D019 Ti3Ga in P6_3/mmc, hexagonal; PBEsol; volume per atom: 15.7 Å3/atom [measured: volume = 16.54 Å³/atom (diffraction)]
PbCdTe2 in R-3m, rhombohedral, under biaxial strain of +1.5% in the (0001) plane, other dimensions fixed; LDA (remark: doubtful); density of states within about 0.2 eV of the Fermi energy: 0.133 states/eV per atom